At the PBEsol level, Ni5Rh4Ru2 (space group P-1) shows an average volume per atom of 12.1 Å3/atom.
At the r2SCAN level, B6Ti5 (space group Cmmm) shows an average volume per atom of 10.0 Å3/atom.
According to r2SCAN, Ti6Tl2O (space group Fm-3m) has an average volume per atom of 16.3 Å3/atom.
At the PBEsol level, AsPTa (space group P2/c) ([010] axis strained uniaxially by +1.6%) shows an average volume per atom of 16.8 Å3/atom.
According to SOGGA11, GeN2Ti3 (space group P63/mmc) has an average volume per atom of 11.9 Å3/atom.
Experiment gives Ag3AsO4 (P-43n) at ambient pressure a volume of 14.31 Å³/atom (diffraction). According to SG4, silver(I) arsenate (space group P-43n) (at p = 6 GPa) has an average volume per atom of 13.4 Å3/atom.
Measurements on PdTi (Pm-3m) find a volume of 16.08 Å³/atom (diffraction). At the r2SCAN level, PdTi (space group P4/nmm) shows an average volume per atom of 15.8 Å3/atom.
At the MS1 level, Cd2Pb3S6Sn (space group P3m1) shows an average volume per atom of 24.2 Å3/atom.
At the PBEsol level, C6GeSi3 (space group Cm) ([100] axis strained uniaxially by -2.4%) shows an average volume per atom of 9.7 Å3/atom.
At the r2SCAN+D3(BJ) level, Al6SeTe7 (space group Pm) (at p = 2 GPa) shows an average volume per atom of 25.0 Å3/atom.
At the r2SCAN level, Au2GaMg2 (space group Fdd2) shows an average volume per atom of 18.5 Å3/atom.
In the lab, unstrained IrSi (Pnma) shows a volume of 13.99 Å³/atom (diffraction). At the PBEsol level, MnP-type iridium monosilicide (space group Pnma) (biaxial ε∥ = +1.5%, (001) plane) shows an average volume per atom of 14.3 Å3/atom.
According to AM05, AuO (space group P21/c) has an average volume per atom of 14.1 Å3/atom.
According to r2SCAN-L, GaN2Sc (space group R-3m) has an average volume per atom of 10.4 Å3/atom.
At the r2SCAN+rVV10 level, Ge4SiC5 (space group R3m) shows an average volume per atom of 12.6 Å3/atom.
Experiment gives C17H22B10 (P-1) at ambient pressure a volume of 9.63 Å³/atom (293 K, diffraction). At the PET-OMat-S+D3(BJ) (machine-learned potential) level, C17H22B10 (space group P-1) (at p = 2 GPa) shows an average volume per atom of 8.1 Å3/atom.
At the r2SCAN+D3(BJ) level, hexagonal Sb2Te ([11-20] axis strained uniaxially by +3%) shows an average volume per atom of 31.9 Å3/atom.
According to r2SCAN, In2O6SnSr (space group R-3) (biaxial ε∥ = +1%, (0001) plane) has an average volume per atom of 15.9 Å3/atom.
Experimentally, C52H32N6 (P-1) at ambient pressure has a volume of 10.63 Å³/atom (295 K, diffraction). At the vdW-DF3-opt1 level, C52H32N6 (space group P-1) (at 1 GPa) shows an average volume per atom of 9.3 Å3/atom.
At the rSCAN level, Co2MnPb (space group Fm-3m) shows an average volume per atom of 13.9 Å3/atom.
According to LDA, Co3Fe3Pd2 (space group P3m1) (remark: doubtful) has an average volume per atom of 11.2 Å3/atom.
At the PET-MAD-S 1.6 (machine-learned potential) level, GaNaTe2 (space group Cccm) shows an average volume per atom of 32.0 Å3/atom.
According to PBEsol, HgZnSn2Sb4 (space group C2) has an average volume per atom of 32.7 Å3/atom.
According to r2SCAN, Ba3Fe2O5 (space group Immm) has an average volume per atom of 16.6 Å3/atom.